DFT results

| Crystal | Space group | Case | Theory | Remark | Result | lab value |
|---|---|---|---|---|---|---|
| trigonal ordered Cs0.5Na0.5CdSb | P-3m1, No. 164 | - | DFT (PBEsol) | - | calculated band-gap energy 0.00 eV | - |
| rutile germanium dioxide | - | (110)-plane biaxial strain: -2.25% | OFR2 | - | cell volume per atom 9.1 Å³/atom | unstrained GeO2 (P42/mnm): volume 9.22 Å³/atom (diffraction) |
| tetragonal PdBa2H4 | I4/mmm, No. 139 | - | vdW-DF-cx | without LO-TO splitting | highest phonon wavenumber at q = 0 (without LO–TO splitting) 1718 cm-1 | - |
| Y3SeS2 | P-3m1 | - | DFT (PBEsol) | - | calculated band-gap energy 0.00 eV | - |
| triclinic CdZn3Mg2O6 | P1, No. 1 | - | DFT (LDA) | doubtful: it includes the strain energy of another functional's geometry | E_form -2.04 eV/atom | - |
| monoclinic BiGa2Cs2AsO | Cm, No. 8 | - | hybrid DFT (HSE06) | - | mean interatomic distance between arsenic and its 3 nearest neighbouring atoms 2.593 Å; mean interatomic distance between bismuth and its 3 nearest neighbouring atoms 2.780 Å | - |
| BaSnSb2O8 | P-3m1 | - | r2SCAN+D3(BJ)-ATM | - | lowest q = 0 optical phonon frequency ν_opt (minus sign if imaginary) -103.6 cm-1; relative permittivity ε_r (electronic contribution, averaged over directions) 3.320; isotropically averaged refractive index n(λ → ∞) 1.822; birefringence Δn (n_e − n_o) -0.040 | - |
| orthorhombic ordered Mg0.25Cd0.5Zn0.25Te | Pmm2, No. 25 | - | WC | - | E_form -0.39 eV/atom | - |
| trigonal ordered Hf0.5Zr0.5S1.5Te0.5 | P3m1, No. 156 | (0001)-plane biaxial strain: +0.75% | r2SCAN+D3(BJ) | - | lowest q = 0 optical phonon frequency ν_opt (minus sign if imaginary) 24.71 cm-1 | - |
| RuIrNi2Si8 | P4/mmm | - | PET-OMat-S (machine-learned potential) | without LO-TO splitting | highest phonon wavenumber at q = 0 (without LO–TO splitting) 403 cm-1 | - |
| rhombohedral In2YNaCl6 | R3, No. 146 | - | r2SCAN+SOC | - | electron effective mass m* 0.88 m_e | - |
| trigonal ordered TiSi0.5Ge1.5 | P3m1, No. 156 | - | hybrid DFT (HSE06) | - | calculated band-gap energy 0.70 eV | - |
| rhombohedral ordered Mg0.8Zn0.2S0.6Se0.4 | R3m, No. 160 | - | r2SCAN+SOC | - | E_form -1.45 eV/atom | - |
| trigonal PtSnS4 | P-3m1, No. 164 | - | PET-OMat-S+D3(BJ) (machine-learned potential) | without LO-TO splitting | highest phonon wavenumber at q = 0 (without LO–TO splitting) 348 cm-1 | - |
| tetragonal SnCoCa | P4/nmm, No. 129 | - | DFT (PBEsol) | without LO-TO splitting | highest phonon wavenumber at q = 0 (without LO–TO splitting) 224 cm-1 | - |
| tetragonal NiIrSrB2 | I-4m2, No. 119 | - | hybrid DFT (HSE06) | - | lowest q = 0 optical phonon frequency ν_opt (minus sign if imaginary) 104.9 cm-1 | - |
| delta-Al3Pd2 | - | - | HSE12s | - | DOS within ~0.2 eV of E_F 0.208 states/eV per atom | - |
| Sr2Mg2SiGe | P4mm | - | PET-OMAD-S (machine-learned potential) | - | lowest q = 0 optical phonon frequency ν_opt (minus sign if imaginary) 94.81 cm-1 | - |
| trigonal RhNa2O2F | P-3m1, No. 164 | - | DFT (r2SCAN) | - | electron effective mass m* 1.43 m_e | - |
| orthorhombic ordered BaPdSi0.5Ge2.5 | Amm2, No. 38 | +3.6% [010]/[100] shear strain | DFT (LDA) | - | DOS within ~0.2 eV of E_F 0.341 states/eV per atom; shear stress component 1.360 GPa | - |
| RbLiZnS2 | C2/c | - | DFT (PBEsol) | - | cell volume per atom 21.8 Å³/atom | - |
| cubic IrCdAgH6 | F-43m, No. 216 | cell parameters taken from NaCdIrH6 | hybrid DFT (HSE06) | - | calculated smallest valence-to-conduction band gap at the same k-point 4.266 eV | - |
| trigonal Ti3Se2Te4 | P-3m1, No. 164 | - | r2SCAN+D3(BJ) | without LO-TO splitting | highest phonon wavenumber at q = 0 (without LO–TO splitting) 295 cm-1 | - |
| monoclinic barium bismuthate | C2/m, No. 12 | (001)-plane biaxial strain: +2% | DFT (r2SCAN) | - | cell volume per atom 16.9 Å³/atom | unstrained BaBiO3 (C2/m): volume 16.42 Å³/atom (diffraction) |